DFT-PBEsol gives LuNi2Al in Fm-3m a PBEsol temperature derivative of pressure at constant volume and 300 K of 5.53 MPa/K. DFT-r2SCAN predicts that CaSnF6 in Fm-3m has a V/N of 18.7 Å³ per atom. r²SCAN+rVV10 predicts that Cs2KLuI6 in Fm-3m has a shear modulus G of 6 GPa and a Young's modulus of elasticity of 15 GPa. isotropic Eliashberg theory in r²SCAN predicts that BaPtAl3 in I4mm has a Tc obtained from the isotropic Eliashberg equations with the r²SCAN functional of 0.9 K. r²SCAN+rVV10 gives KAgTe in P63/mmc a magnetic moment of 0.00 Bohr magnetons per atom. phonons alone in PBEsol, at 300 K predicts that antiperovskite Sc3InN in Pm-3m has an electron λ_mfp(300 K) of 10.8 nm. DFT-r2SCAN gives wulfenite (PbMoO4) in I41/a a volumetric mass density of 6.79 g/cm^3, a signed distance to the hull of all other phases (positive above) of -87 meV/atom and a cohesive energy per atom of 5.28 eV atom⁻¹. Experiment gives PbMoO4 (I41/a) a density of 6.95 g/cm³ (X-ray density). DFT-PBEsol predicts that Au2HfAl in Fm-3m has a PBEsol temperature derivative of pressure at constant volume and 300 K of 5.86 MPa/K. DFT-r2SCAN predicts that full-Heusler Fe2NbAl has a V/N of 12.7 Å³ per atom. DFT-HSE06 gives Cs2InAlF6 in Fm-3m a calculated minimum vertical gap between the valence and conduction bands of 5.74 eV. r²SCAN with independent particles and r²SCAN's gap, at long wavelengths predicts that trigonal rubidium hexafluorogermanate (gap: own, wavelength: 589, thickness: 500) has a n(0) (IPA) of 1.47 and an IPA birefringence Δn(0) in the static limit of 0.011. Experimentally, Rb2GeF6 (phase not stated) has a refractive index of 1.3961 (at 589 nm, middle principal value). DFT-r2SCAN predicts that the (101) surface of LuPt2Si in Pnma has an E_surf of 1.57 J m⁻². DFT-r2SCAN predicts that sodium indate (NaInO2) in R-3m has a calculated bandgap energy of 2.69 eV. In the lab, it shows an optical gap of 3.85 eV (from a Tauc plot, at an unstated temperature, by diffuse reflectance, on a powder). r²SCAN+rVV10 predicts that KGaSi in P63/mmc has a formation energy of -0.19 eV atom⁻¹. DFT-r2SCAN gives Cs2PbF6 in P-3m1 a formation energy of -2.66 eV atom⁻¹. strained cells' levels (r²SCAN, without spin-orbit coupling) gives AgMg2InS4 in Cm a valence-band deformation potential of 0.8 eV.